{"formula": "FeIrPdNi", "sg": "Pmmm", "xc": "PBE", "average volume per atom [A^3/atom]": 13.4}
{"formula": "tausonite (strontium titanate)", "measured": "band gap 3.2 eV (powder, photoelectrochemical photocurrent spectrum)", "xc": "TASK", "theoretical bandgap [eV]": 2.72}
{"formula": "LiNiTaO4", "sg": "C2", "xc": "PBE+U", "E_f [eV atom⁻¹]": -2.51}
{"formula": "B20 RuGe", "sg": "P213", "xc": "PBE", "remark": "doubtful: it includes the strain energy of another functional's geometry", "E_f [eV atom⁻¹]": -0.23}
{"formula": "SrMnO3 (strontium manganite)", "sg": "C222_1", "xc": "PBEsol", "remark": "not the ground state", "E_f [eV atom⁻¹]": -2.39}
{"formula": "GeSi5", "sg": "Pmma", "case": "-0.8% uniaxial strain along [010]", "xc": "r²SCAN", "maximum first-shell Si–neighbour separation r_max [Å]": 2.397, "average lateral strain [%]": 0.157}
{"formula": "ordered In0.25Ga0.75As", "sg": "Amm2", "xc": "r²SCAN", "wavenumber of the lowest-lying optical phonon at the Brillouin zone centre (negative if imaginary) [cm^-1]": 45.23}
{"formula": "alpha-titanium(III) oxide", "measured": "volume 10.53 Å³/atom (diffraction)", "xc": "MACE-MPA-0 (machine-learned potential)", "average volume per atom [A^3/atom]": 10.6}
{"formula": "SrPbZr2O6", "sg": "Pmm2", "xc": "r2SCAN+rVV10", "theoretical minimum direct band gap [eV]": 3.899}
{"formula": "α-quartz silica", "measured": "volume 12.58 Å³/atom (diffraction)", "xc": "MACE-MPA-0 (machine-learned potential)", "average volume per atom [A^3/atom]": 13.4}
{"formula": "Hf2ZrSiO8", "sg": "I-4m2", "xc": "vdW-DF-cx", "directionally averaged hole effective mass (harmonic mean) [m₀]": 2.906}
{"formula": "Hf3Ti2CrN6", "sg": "Pm", "xc": "LDA", "theoretical bandgap [eV]": 0.00}
{"formula": "HfV2O7 (hafnium pyrovanadate)", "sg": "Pa-3", "case": "+2.4% biaxial strain in the (111) plane, other dimensions held", "xc": "HSE06", "theoretical minimum direct band gap [eV]": 3.962}
{"formula": "ZrTa3C4", "sg": "Pmmm", "xc": "PET-OMat-S (machine-learned potential)", "bulk modulus B0 [GPa]": 287}
{"formula": "Hf2Y", "sg": "R-3m", "xc": "PBEsol", "density of states within about 0.2 eV of the Fermi energy [states/eV per atom]": 1.213, "Fermi-surface average of vF [10⁵ m/s]": 2.982}
{"formula": "Ge2MoCrTe6", "case": "two-dimensional structure, +1% biaxial strain in its plane", "xc": "PBE", "CBM depth below vacuum [eV]": 4.79}
{"formula": "TiSe2 (titanium diselenide)", "sg": "P4_2/nmc", "case": "at 4 GPa", "xc": "GFN1-xTB (tight binding)", "remark": "doubtful", "DOS at the Fermi level [states/eV per atom]": 2.910}
{"formula": "ZrHf3O8", "sg": "C222", "xc": "SevenNet-l3i5+D3(BJ) (machine-learned potential)", "remark": "without LO-TO splitting", "highest Γ-point phonon frequency [cm^-1]": 797}
{"formula": "theta-alumina", "case": "+3% biaxial strain in the (001) plane", "xc": "PBE", "strain energy [meV/atom]": 20.70, "mean in-plane stress σ∥ (positive = tensile) [GPa]": 11.15}
{"formula": "ordered Ga0.5In0.5Sb", "sg": "P3m1", "xc": "SevenNet-0 (machine-learned potential)", "elastic stiffness constant C44 [GPa]": 12.38}
{"formula": "polar orthorhombic zirconia", "measured": "ZrO2 (monoclinic, P21/c): smallest direct gap 5.3 eV (electron energy loss spectroscopy)", "xc": "GW (G0W0@PBE)", "theoretical minimum direct band gap [eV]": 5.516}
{"formula": "ordered CdS0.5Te0.5", "sg": "P3m1", "case": "+1.5% biaxial strain in the (0001) plane", "xc": "PBEsol", "ε⊥ (normal to the (0001) plane) [%]": -1.278}
{"formula": "ordered CdSe0.5Te0.5", "sg": "P3m1", "case": "at 2 GPa", "xc": "GW (G0W0@PBE)", "theoretical minimum direct band gap [eV]": 0.957}
{"formula": "ordered Mg0.25Cd0.25Zn0.5Se", "sg": "Pm", "xc": "PBE+SOC", "average volume per atom [A^3/atom]": 26.4}